r2SCAN meta-GGA run on PtVNb2 [P42/mmc], FM spin arrangement (remark: doubtful: it includes the strain energy of another functional's geometry) finished: formation energy = -0.42 eV atom⁻¹
DFT-LDA run on Rh3Cu2Ag2 [Cmcm] (remark: doubtful: it includes the strain energy of another functional's geometry) finished: formation energy = 0.20 eV atom⁻¹
PET-OMAD-S (machine-learned potential) run on AlScGa4Y2N8 [Amm2], uniaxial strain ∥ [001]: -2% finished: ΔE vs. the undeformed cell = 1.263 meV atom⁻¹, uniaxial stress (tension positive) = -1.403 GPa
MACE-MPA-0 (machine-learned potential) run on Mn6CrTi5 [Immm] finished: average volume per atom = 12.9 Å^3/atom
LAK run on cubic antiperovskite Ca3GeO, 4 GPa finished: median optical transition energy E_med = 2.373 eV
r2SCAN meta-GGA run on NiCoSc2O6 [P21/c] finished: calculated energy band gap = 0.28 eV
DFT-LDA run on Na2CN2 [C2/m] finished: average volume per atom = 12.1 Å^3/atom
HSE03 run on Ir4Sb4SeS3 [R3] finished: calculated minimum vertical band gap = 2.071 eV
HSE06 hybrid DFT run on Mg2Ca2SiGe [P21/m] finished: average volume per atom = 23.0 Å^3/atom
PET-MAD-S 1.6+D3(BJ) (machine-learned potential) run on Y2MgSe4 [Aem2] finished: average volume per atom = 31.6 Å^3/atom
r2SCAN meta-GGA run on Ba2AsH [P4/nmm] finished: bulk modulus K = 35 GPa
PET-MAD-S 1.6 (machine-learned potential) run on ZnFr4P2 [R-3m] (remark: without LO-TO splitting) finished: ω_max(Γ) = 408 cm-1
r2SCAN+D3(BJ) run on SeO2 [Cc] finished: average volume per atom = 15.6 Å^3/atom [observed: SeO2 (P42/mbc): volume 14.58 Å³/atom (139 K, diffraction)]
DFT (PBEsol) run on monoclinic ZrO2 [P21/c], uniaxial strain ∥ [001]: -4.5% finished: electron effective mass = 1.65 mₑ
DFT (PBEsol) run on In4AlN4As [R3m], +1.2% uniaxial strain along [0001] (remark: doubtful) finished: ΔE vs. the undeformed cell = 0.891 meV atom⁻¹
HSE06 hybrid DFT run on CsHBr2 [I4/mcm], under +1.5% shear between [110] and [001] finished: nearest-neighbor distance averaged over all atoms = 2.215 Å, shortest bond length from Cs to its first coordination sphere = 3.763 Å, maximum first-shell Cs–neighbour separation r_max = 3.810 Å
HSE06 hybrid DFT run on InSbSe2 [C2/c] finished: mean density of states in a window of roughly ±0.2 eV centred on E_F = 0.171 states/eV per atom
optB86b-vdW run on CoCuCsS2 [I-4m2], uniaxial strain ∥ [001]: +4.5% finished: net spin moment = 0.53 Bohr magnetons per atom
r2SCAN meta-GGA run on Pd4Ta [I4/m] finished: crystal density = 13.20 g/cc, nearest-neighbor distance averaged over all atoms = 2.754 Å, unit cell dimension a = 6.296 Å, unit-cell edge length c = 3.851 Å, average distance from the Pd site to its 12 nearest neighbors = 2.787 Å
r2SCAN meta-GGA run on B2 CoFe [Pm-3m], -0.8% uniaxial strain along [001] finished: uniaxial stress (tension positive) = -1.654 GPa
SCAN run on FeCaOTe [P21/m], biaxially strained by +2% in the (001) plane finished: net spin moment = 0.00 Bohr magnetons per atom
r2SCAN meta-GGA run on CrMgRbI6 [P312] finished: average volume per atom = 42.7 Å^3/atom
r2SCAN meta-GGA run on Rh2MnYLa [Pmmm] finished: net spin moment = 0.84 Bohr magnetons per atom
HSE12 run on D1a Ni4W finished: mean density of states in a window of roughly ±0.2 eV centred on E_F = 0.429 states/eV per atom
DFT (PBEsol) run on Cd2CoV [P4/mmm] finished: average volume per atom = 15.9 Å^3/atom
r2SCAN meta-GGA run on Ti5Co6Ni [Immm], at 1.5 GPa finished: unit cell dimension a = 3.982 Å, b lattice parameter = 6.201 Å, unit-cell edge length c = 11.87 Å, crystal density = 7.383 g/cc, nearest-neighbor distance averaged over all atoms = 2.447 Å, shortest bond length from Ni to its first coordination sphere = 2.593 Å
r2SCAN+rVV10 run on HfPd [P4/nmm], +3% biaxial strain in the (110) plane, other dimensions held finished: mean density of states in a window of roughly ±0.2 eV centred on E_F = 0.888 states/eV per atom, Fermi velocity averaged over the Fermi surface = 2.341 10⁵ m/s
vdW-DF3-opt2 run on rhombohedral In2O3 (remark: doubtful) finished: directionally averaged hole effective mass (harmonic mean) = 1.652 mₑ
r2SCAN meta-GGA run on MoWY2Ge2C [Cm], uniaxial strain ∥ [001]: +1.5% finished: average volume per atom = 18.2 Å^3/atom
PET-OMat-S+D3(BJ) (machine-learned potential) run on Zn2Hg4S3Te3 [P3m1] (remark: without LO-TO splitting) finished: ω_max(Γ) = 309 cm-1
LDA (VWN) run on AmNTe [P4/nmm] finished: mean density of states in a window of roughly ±0.2 eV centred on E_F = 0.943 states/eV per atom, spin polarization near the Fermi level = 35.28 %, maximum spin magnetic moment on a single atom = 5.146 μB
r2SCAN meta-GGA run on GaCd2CuTe4 [Pmn21] finished: formation energy = -0.43 eV atom⁻¹